With r²SCAN, we obtain for NaAgSe (Cmme) (remark: doubtful: it relaxed to a cell whose proportions differ from the given one's by over 8%) an energy of formation of -0.68 eV per atom.
Calculations on Sr2SnTe3 (P-3m1) with HSE yield a mean electron mass of 0.24 electron masses.
With MACE-MPA-0 (machine-learned potential), we obtain for Ti3VPt2Si3 (P3m1) a lowest optical phonon at the zone centre (negative if imaginary) of 35.91 cm⁻¹.
With evGW0@PBEsol, we obtain for PdTeO3 (P2_1/m) (+2% biaxial strain in (001), no Poisson relaxation) an onset of strong absorption (10 per μm) of 2.996 eV, a reflectance at 589 nm of 17.68 %, a refractive index at 589 nm of 2.451, an extinction coefficient at 589 nm of 0.002, a refractive index at 193 nm of 2.183 and an extinction coefficient at 193 nm of 1.191.
With HSE, we obtain for Na2IrBr6 (Fm-3m) (remark: doubtful: it includes the strain energy of another functional's geometry) an energy of formation of -0.87 eV per atom.
Calculations on CdPt2Al (P4/mmm) with HSE (remark: doubtful: it includes the strain energy of another functional's geometry) yield an energy of formation of -0.90 eV per atom.
With r²SCAN+rVV10, we obtain for Hf6RhPb2 (P-62m) a density of states within about 0.2 eV of the Fermi level of 0.700 states/eV per atom.
Calculations on Ge3Si3C2 (Pm) (+1% biaxial strain in the (001) plane) with AM05 yield a calculated band gap of 0.00 eV.
With r²SCAN, we obtain for Ti4FeRh (P4/mmm) a reflectance at 589 nm of 61.77 %, a refractive index at 589 nm of 3.992, an extinction coefficient at 589 nm of 4.105, a refractive index at 193 nm of 0.861 and an extinction coefficient at 193 nm of 2.466.
With GLLB-SC, we obtain for β-KrF2 (1 GPa) (remark: doubtful) a mean electron mass of 1.78 electron masses.
Calculations on TaWCo9Cu (R3m) with DFT-LDA yield a net moment of 0.67 μB per atom.
Calculations on C3H6S (P21/c) (at 3 GPa) with HISS (remark: doubtful) yield a hole mass (harmonic mean over directions) of 2.444 m_e.
With GGA-PBEsol, we obtain for ordered Hf1.5Ti0.5Au3 (Amm2) a volume of 17.9 Å³ per atom.
With GGA-PBEsol, we obtain for Ta (Im-3m) a density of states within about 0.2 eV of the Fermi level of 1.331 states/eV per atom, a mean Fermi velocity of 6.054 10⁵ m/s, a shear modulus (Hill average) of 70.37 GPa, a Young's modulus (Hill average) of 189.8 GPa, an energy relative to the Pm-3n structure of -38.53 meV/atom and a Poisson's ratio (Hill average) of 0.349. Measurements on it find a shear modulus of 69 GPa (0 K), a Young's modulus of 180 GPa (bcc) and a Poisson's ratio of 0.342 (fiber).
Calculations on zircon-type ScPO4 (I41/amd) (+1.6% uniaxial strain along [100]) with GGA-PBEsol (remark: doubtful) yield a mean electron mass of 4.12 electron masses.
With r²SCAN+rVV10, we obtain for C10H14O4Pt (P-1) a lattice constant a of 5.702 Å, a lattice constant b of 6.782 Å, a lattice constant c of 7.895 Å, a density of 2.503 g/cm³ and a mean distance to the nearest neighbour of 1.173 Å. Measurements on it find a = 5.724, b = 7.075, c = 7.942 Å (single crystal, 200 K, single-crystal X-ray diffraction, on the paper's own axes).
Calculations on Au3AgIn3Sb2 (I-4m2) (-1% (110) biaxial strain) with r²SCAN yield a density of states within about 0.2 eV of the Fermi level of 0.266 states/eV per atom, an energy relative to the unstrained cell of 0.798 meV/atom and a mean in-plane stress, positive in tension of -0.616 GPa.
With r²SCAN, we obtain for BaSr2MgSb2O (I4mm) an energy of formation of -1.53 eV per atom.
Calculations on WFeNi6 (P4/mmm) with GGA-PBEsol yield a density of states within about 0.2 eV of the Fermi level of 1.218 states/eV per atom, a spin polarisation near the Fermi level of -39.71 %, a largest spin moment on one atom of 2.940 μB, a magnetocrystalline anisotropy (positive for an easy axis) of 0.075 meV/atom, a magnetocrystalline anisotropy per volume (positive for an easy axis) of 1.083 MJ/m³ and an orbital moment of the most magnetic element of 0.073 μB.
Calculations on Pb3Hg5Se8 (P3m1) with GAM (remark: doubtful: it includes the strain energy of another functional's geometry) yield an energy of formation of -0.13 eV per atom.
With GGA-PBEsol, we obtain for Ca3Fe2O5Br2 (I4/mmm) a spin polarisation near the Fermi level of -39.09 % and a largest spin moment on one atom of 2.765 μB.
With rVV10, we obtain for SnWS4 (R3m) a shear modulus (Hill average) of 25.93 GPa, a Young's modulus (Hill average) of 65.68 GPa and a Poisson's ratio (Hill average) of 0.267.
With rVV10, we obtain for C24H18N6 (P-1) (0.5 GPa) a volume of 9.4 Å³ per atom. Measurements on C24H18N6 (P-1) at ambient pressure find a volume of 10.20 Å³/atom (298 K, diffraction).
Calculations on Mg4S2I3Br (Cm) with HISS yield a calculated band gap of 3.82 eV.